DFT results

Task: estimate the PET-OMat-S (machine-learned potential) result for Sn$_{3}$GeSi$_{8}$ (No. 8) (uniaxial [001] strain of -2.25%, laterally clamped).
Answer: strain-induced change in total energy 3.822 meV per atom and uniaxial stress (+ tensile, − compressive) -2.129 GPa

Task: estimate the PBEsol result for α-tungsten(VI) oxide (No. 130) (uniaxially strained by +0.75% along [001]).
Answer: optical absorption threshold at 10 per micron 1.923 eV, index of refraction at 589 nm 3.093, index of refraction at 193 nm 1.257 and k (193 nm) 1.031
Measurements on unstrained WO3 (P21/c) find a refractive index of 2.3.

Task: estimate the LDA result for HfCdMg$_{2}$ (No. 123) (keeping the TiCdMg$_{2}$ lattice).
Answer: near-Fermi-level density of states (DOS, window half-width ≈ 0.2 eV) 0.655 states/eV per atom and mean Fermi velocity ⟨v$_{F}$⟩ 4.424 10⁵ m/s

Task: estimate the PBEsol result for Mg$_{3}$Cd$_{2}$ZnSe$_{6}$ (No. 156).
Answer: formation energy per atom -0.9 eV per atom

Task: estimate the MACE-MPA-0 (machine-learned potential) result for PdAu$_{3}$Sb$_{6}$ (No. 156).
Answer: C$_{11}$ 88.41 GPa, C$_{12}$ 83.51 GPa, C$_{13}$ 73.18 GPa, C$_{33}$ 80.83 GPa and C$_{44}$ 0.87 GPa

Q: What does r2SCAN give for SnHgZn$_{2}$Te$_{2}$Se$_{2}$ (No. 1)?
A: The volume per atom is 29 A^3/atom.

Task: estimate the HSE06 result for Ta$_{5}$VCr$_{2}$ (No. 139) (+1.5% (110) biaxial strain).
Answer: calculated band gap 0.0 eV

Q: What does GFN1-xTB (tight binding) give for Co$_{3}$Si (No. 194) (uniaxially strained by +3% along [0001])?
A: The volume per atom is 11 A^3/atom.

Task: estimate the r2SCAN result for scandium fluoride (ScF$_{3}$) (No. 194).
Answer: directionally averaged hole effective mass (harmonic mean) 2.142 m0

Q: What does LDA give for hcp nickel (-1% (10$\bar{1}$0) biaxial strain)?
A: The near-Fermi-level density of states (DOS, window half-width ≈ 0.2 eV) is 1.932 states/eV per atom, the mean Fermi velocity ⟨v$_{F}$⟩ is 1.997 10⁵ m/s, the spin polarisation of the electronic states near the Fermi level is -82.19 %, the max. atomic spin moment m$_{s}$ is 0.612 μB, the strain-induced change in total energy is 2.957 meV per atom and the direction-averaged in-plane stress σ$_{ip}$ (positive for tension) is -4.349 GPa.
In experiments on unstrained Ni (Fm-3m), the ordered moment is 0.62 μB (for Ni, neutron scattering).

Q: What does PBEsol give for Cd3SSe2 (P3m1) (+1.2% uniaxial strain along [0001])?
A: The volume per atom is 27 A^3/atom.

Task: estimate the r2SCAN result for CuTiO3 (P-1) (remark: doubtful).
Answer: directionally averaged hole effective mass (harmonic mean) 1.974 m0

Q: What does rVV10 give for C$_{3}$I$_{3}$N$_{3}$ (No. 167) (P = 4.5 GPa)?
A: The volume per atom is 18 A^3/atom.

Task: estimate the PET-MAD-S 1.6 (machine-learned potential) result for V$_{2}$Pt$_{3}$ (No. 71) (remark: without LO-TO splitting).
Answer: highest-frequency Γ mode without LO–TO splitting 243 cm⁻¹

Task: estimate the PBEsol+U+SOC result for RbPrSe$_{2}$ (No. 166).
Answer: max. atomic spin moment m$_{s}$ 1.855 μB and largest absolute orbital contribution to an atom's magnetic moment 2.275 μB

Task: estimate the r2SCAN result for FrAgSnCl$_{2}$F$_{4}$ (No. 5) (+1.6% (001) biaxial strain).
Answer: electron effective mass m* 0.61 m0